Simulation summary

wolframite-type magnesium tungstate (space group P2/c, #13) was studied in r²SCAN0, where its V/N equals 10.7 Å³ per atom. In experiments on it, the volume is 11.00 Å³/atom (diffraction).

C40 CrSi2 (space group P6222) was studied in BLYP, where its V/N equals 12.4 Å³ per atom. In experiments on it, the volume is 12.02 Å³/atom (diffraction).

Within SCAN, Zn₃As₂ (zinc arsenide) (space group P4₂/nmc, #137) is found to have a V/N of 20.0 Å³ per atom. Experiment gives it a volume of 20.33 Å³/atom (diffraction).

Within optB86b-vdW, CsBiGeS₄ (space group P2₁/c, #14) is found to have a V/N of 28.2 Å³ per atom. In the lab, CsBiGeS4 (P21/c) shows a volume of 28.72 Å³/atom (153 K, diffraction).

L12 Pd₃Sn (space group Pm-3m, #221) was studied in r²SCAN+D3, where its V/N equals 15.7 Å³ per atom. When it is measured, the volume is 15.71 Å³/atom (diffraction).

Within revTPSS, scandium aluminate perovskite (space group Pnma, #62) is found to have a V/N of 9.4 Å³ per atom. Experiment gives it a volume of 9.30 Å³/atom (diffraction).

B20 cobalt monosilicide was studied in LDA, where its V/N equals 10.3 Å³ per atom.

Within PBE+D3, NaSmP₂S₆ (space group P2₁/c, #14) is found to have a V/N of 21.2 Å³ per atom. Experimentally, it has a volume of 21.80 Å³/atom (diffraction).

tetragonal thallium monoselenide was studied in LAK, where its V/N equals 32.0 Å³ per atom. Experimentally, it has a volume of 28.02 Å³/atom (diffraction).

AlB2-type yttrium disilicide was studied in PET-OMATPES (a learned potential that was trained on r²SCAN), at its own relaxed structure and not DFT's, where its V/N equals 19.1 Å³ per atom. In experiments on it, the volume is 17.71 Å³/atom (diffraction).

Within MS2, Bi₂MnTe₄ (manganese bismuth telluride) (space group R-3m, #166) is found to have a V/N of 31.2 Å³ per atom. Measurements on Bi2MnTe4 (R-3m) find a volume of 31.69 Å³/atom (diffraction).

B1 lithium chloride was studied in PBE0, where its V/N equals 16.7 Å³ per atom. As measured, it has a volume of 17.00 Å³/atom (diffraction).